DFT results

compound & symmetry & system & lab value & theory & remark & result \\
\hline
Ni2Pt2Fe & #12 & - & - & r2SCAN+rVV10 & - & calculated band gap 0.0 eV \\
GaCu2BS4 & #82 & uniaxial strain ∥ [100]: +4.5% & - & r²SCAN & without LO-TO splitting & highest zone-center phonon 597 cm⁻¹ \\
CuLaP & #194 & keeping the LaRhP lattice & - & SCAN & doubtful: the average over energy may be far from the value at the Fermi level itself, and can even change the other way & density of states within about 0.2 eV of the Fermi level 0.712 states/eV per atom \\
KLiCdS2 & P3m1 & - & - & PBEsol & - & elastic constant C13 21.03 GPa; elastic constant C33 58.43 GPa; elastic constant C44 21.54 GPa; Poisson's ratio (Hill average) 0.261; longitudinal speed of sound in a polycrystal 4.440 km/s; transverse speed of sound in a polycrystal 2.526 km/s \\
InTi5 & #189 & (0001) in-plane biaxial strain of -0.5% & - & SevenNet-l3i5 (machine-learned potential) & - & volume 18 Å³ per atom \\
φ-In2Ag & - & (110) in-plane biaxial strain of -4.5%, no out-of-plane cell relaxation & unstrained In2Ag (C16, I4/mcm): band gap 0 eV (a metal, no gap) & HISS & - & calculated band gap 0.0 eV \\
Ba4TeO3 & #221 & - & - & HSE06 & - & calculated band gap 2.7 eV \\
antifluorite Mg2Si & - & - & volume 21.34 Å³/atom (diffraction) & revTPSS & - & volume 21 Å³ per atom \\
CsMg4PAs2 & P4/mmm & at 3 GPa & - & r2SCAN+D3(BJ) & - & volume 24 Å³ per atom \\
Mg4CdS5 & I-4m2 & - & - & r²SCAN & - & volume 23 Å³ per atom \\
Al3Ni2Y & #191 & - & - & MACE-MPA-0 (machine-learned potential) & - & formation energy -0.6 eV per atom \\
MoRe2S3Se2Te & #8 & - & - & rVV10 & doubtful: the cell and its end members may not have kept one structure & energy of mixing from Mo3S3Se2Te and Re3S3Se2Te in the Cm structure -5.754 meV/atom \\